Computed values

MACE-MPA-0 (machine-learned potential) gives the (001) surface of K2Na2ThO4 (space group C2/m) (7.1 Å film) a surface energy γ of 0.23 J m⁻². vdW-DF3-opt1 gives Ti$_{4}$CoBi$_{2}$ (101) (space group I4/mcm) (10.9 Å thick) an electronic DOS in a window of about ±0.2 eV centered on the Fermi energy of 1.122 states/eV per atom. DFT (LDA) predicts that the (001) surface of IrSbAs (space group P21/c) (8.8 Å film) has a work function of 4.94 eV. DFT-r2SCAN gives a $\mathrm{Mn_{Ni}}$ center in LaNi$_{2}$Al$_{5}$ (space group Immm) (site fraction 1/8) a unit-cell parameter a of 4.017 Å, a unit-cell parameter b of 7.070 Å, a c lattice constant of 9.671 Å, a mean dopant–neighbour distance over the 7 closest atoms of 2.515 Å and a change in average atomic volume of 0.996 %. DFT-PBEsol gives Sn2Ge3Te5 (space group Cm) a formation enthalpy of -0.17 eV/atom. DFT (LDA) gives Ba$_{2}$HfO$_{4}$ (001) (space group I4/mmm) (13.3 Å thick) an IP of 3.43 eV. evGW@r2SCAN predicts that a $\mathrm{Pt_{Si}}$ center in pyrite-type SiN$_{2}$ (site fraction 1/8) has a calculated largest gap near E$_{F}$ of 5.425 eV and a calculated E$_{LUMO}$ − E$_{HOMO}$ of 5.425 eV. DFT-HSE06 gives a $\mathrm{In_{Cd}}$ center (next to 3 S and 1 Te) in Mg$_{3}$Cd$_{3}$STe$_{5}$ (space group P3m1) (site fraction 1/12) a calculated E$_{LUMO}$ − E$_{HOMO}$ of 0.000 eV. DFT-HSE06 gives a $\mathrm{In_{Ge}}$ center in Ba$_{2}$GeP$_{2}$ (space group P2$_{1}$/c) (site fraction 1/8) a unit-cell parameter a of 8.649 Å, a unit-cell parameter b of 9.571 Å, a c lattice constant of 7.558 Å, a mean dopant–neighbour distance over the 3 closest atoms of 2.509 Å and a change in average atomic volume of 1.031 %. DFT (LDA) predicts that a $\mathrm{Hg_{Zn}}$ center in Sr$_{3}$Cu$_{2}$Zn$_{2}$Sb$_{4}$ (space group P$\bar{3}$m1) (site fraction 1/6) (remark: doubtful: it includes the strain energy of another functional's geometry) has an energy of substitution of 0.22 eV. DFT-HSE06 gives a $\mathrm{Cl_{O}}$ center in uranium oxytelluride (space group P4/nmm) (site fraction 1/8) (remark: doubtful: it includes the strain energy of another functional's geometry) an energy of substitution of 4.53 eV. HSEsol predicts that ZrRhAs (10$\bar{1}$0) (space group P$\bar{6}$2m) (11.5 Å thick) (remark: doubtful: it includes the strain energy of another functional's geometry) has a surface energy γ of 2.32 J m⁻². DFT-HSE06 gives ScPd$_{4}$Au$_{5}$ (001) (space group P$\bar{1}$) (6.1 Å thick) an electronic DOS in a window of about ±0.2 eV centered on the Fermi energy of 0.229 states/eV per atom. DFT (LDA) predicts that the (110) surface of Ag3CuAl2 (space group P4mm) (8.6 Å film) (remark: doubtful: it includes the strain energy of another functional's geometry) has a surface energy γ of 1.24 J m⁻². DFT-HSE06 gives a $\mathrm{S_{Se}}$ center in Ti$_{3}$NSe (space group Cmcm) (site fraction 1/6) an energy of substitution of -0.71 eV. DFT-r2SCAN predicts that manganese monoboride (space group Cmcm) has a net spin moment of 1.04 μB/atom. As measured, it has a saturation moment per atom of 0.77 μB (10 K, vibrating-sample magnetometry).